With r2SCAN meta-GGA, we obtain for VWCN(112̄0) (space group R3m, No. 160) (6.1 Å slab) (remark: doubtful: it includes the strain energy of another functional's geometry) a surface formation energy of 2.26 J m⁻².

With r2SCAN meta-GGA, we obtain for Cs₆CuAgO₂ (space group P6̄m2, No. 187) a mass per unit volume of 4.132 g cm⁻³, a mean NN distance of 3.065 Å, a lattice parameter a of 8.041 Å, a c of 7.182 Å, an avg. distance from Ag to its 12 NNs of 4.188 Å and an avg. distance from Cu to its 12 NNs of 4.188 Å.

Calculations on the (11-20) surface of Ta6C2N (space group P312) (8.1 Å film) with PET-MAD-S 1.6 (machine-learned potential) yield a surface formation energy of 3.71 J m⁻².

Calculations on ZrSiC₂ (space group P3m1, No. 156) with r2SCAN meta-GGA yield a lattice parameter a of 3.319 Å and a c of 11.20 Å.

Calculations on CdScInSe₄ (space group P222, No. 16) with MACE-MPA-0 (machine-learned potential) yield an incompressibility of 23 GPa.

Calculations on an atomically thin sheet of TiSnSSe₃ (space group Pm, No. 6) (number of layers: 3) with PBE+D3(BJ) yield an energy of cleavage of 0.40 J m⁻².

Calculations on Al₅P₂As₂Sb(010) (space group Imm2, No. 44) (8.1 Å slab) with DFT-LDA yield an electron affinity of 4.40 eV.

With vdW-DF-cx, we obtain for an atomically thin sheet of ordered Hf₀.₅Zr₀.₅S₂ (space group P2/m, No. 10) (1 monolayer) a calculated lowest direct band-gap energy E_dir of 1.048 eV.

Calculations on Co₂NiRuSi₈ (space group Pmm2, No. 25) with DFT-LDA (remark: doubtful: it includes the strain energy of another functional's geometry) yield a formation energy referenced to the Pmmn phases of CoNiSi₄ and CoRuSi₄ of 14.44 meV atom⁻¹.

With DFT (PBE), we obtain for an atomically thin sheet of SiSeS an ionisation energy of 6.20 eV.

With DFT (PBE), we obtain for γ-caesium lead triiodide(010) (4.9 Å slab) an electron affinity of 2.99 eV.

With r2SCAN meta-GGA, we obtain for CaAg₃ (space group Pm3̄m, No. 221) a largest normal-mode wavenumber at the simulation cell's Brillouin-zone center of 195.4 cm⁻¹ and a ΔH_mix from the Fm3̄m end members Ca and Ag of -110.2 meV atom⁻¹.

Calculations on Ca₄ZnO₅(110) (space group I4/m, No. 87) (15.9 Å slab) with DFT (PBE) yield a mean NN distance of 2.238 Å, a film thickness (nucleus to nucleus) of 14.55 Å and a smallest interatomic separation of 2.050 Å.

With r2SCAN meta-GGA, we obtain for an atomically thin sheet of tungsten(IV) sulfide (space group P6₃/mmc, No. 194) (number of layers: 2) an electron affinity of 3.94 eV. Experiment gives WS2 (R3m) an electron affinity of 3.62 eV (film, 1 layer, inverse photoemission with UPS).

Calculations on HfZrO4 (space group Pmmn) with r2SCAN meta-GGA yield a calculated energy gap of 4.78 eV.

With r2SCAN meta-GGA, we obtain for S on the Te site (site 3 of 3) in bismuth monotelluride (space group P3̄m1, No. 164) (1 in every 18 substituted) (remark: doubtful: it includes the strain energy of another functional's geometry) a substitutional energy of -0.01 eV.